Task: estimate the r2SCAN+D3(BJ) result for ordered ZnS₀.₈Te₀.₂ [I4̄m2, tetragonal].
Answer: theoretical smallest direct gap 1.750 eV

Task: estimate the HSE06 result for Mg₃Zn₄S₅Se₂ [R3m, rhombohedral] (shear strain of +2.4% between the [0001] and [112̄0] directions).
Answer: theoretical smallest direct gap 2.944 eV, energy relative to the unstrained cell 0.776 meV/atom and shear stress 0.470 GPa

Q: What does HSE06 give for Ge₃InGaTe₆ [R3m, rhombohedral]?
A: The theoretical band gap is 0.0 eV.

Task: estimate the MS1 result for PbZn4SSe4 [I-4m2] (remark: doubtful: it includes the strain energy of another functional's geometry).
Answer: energy of formation -0.6 eV per atom

Task: estimate the r2SCAN result for ScMnPt₂ [I4/mmm, tetragonal].
Answer: net moment 1.1 μB per atom

Q: What does HSE06 give for ZrTiMnPd [P4mm, tetragonal]?
A: The volume is 16 Å³ per atom.

Task: estimate the LDA result for K₂H₂S [C2/c, monoclinic].
Answer: mean electron mass 0.58 electron masses

Task: estimate the MACE-MPA-0 (machine-learned potential) result for NbPd3Zn2 [P4/mmm].
Answer: bulk modulus 152 GPa

Q: What does r2SCAN give for FrGaO2 [I-42d] (-3.6% biaxial strain in the (001) plane, other dimensions held)?
A: The lowest optical phonon at the zone centre (negative if imaginary) is 34.64 cm⁻¹, the mean electronic relative permittivity is 3.587, the long-wavelength refractive index (mean over directions) is 1.894 and the birefringence (extraordinary less ordinary index) is -0.010.

Q: What does LDA give for K₂CaH₃F [Immm, orthorhombic] ((001)-plane biaxial strain: +1%)?
A: The volume is 18 Å³ per atom.

Task: estimate the PBEsol result for zinc-blende AlAs [F-43m] (-1.5% biaxial strain in the (001) plane) (remark: without LO-TO splitting).
Answer: top optical phonon 362 cm⁻¹
Measurements on unstrained AlAs (zinc blende, F-43m) find a highest zone-centre phonon of 363 cm⁻¹ (Raman).

Task: estimate the HSE12s result for CuSn₂GaO₄ [C2/m, monoclinic] (+2% uniaxial deformation along [001]).
Answer: lowest optical phonon at the zone centre (negative if imaginary) 79.20 cm⁻¹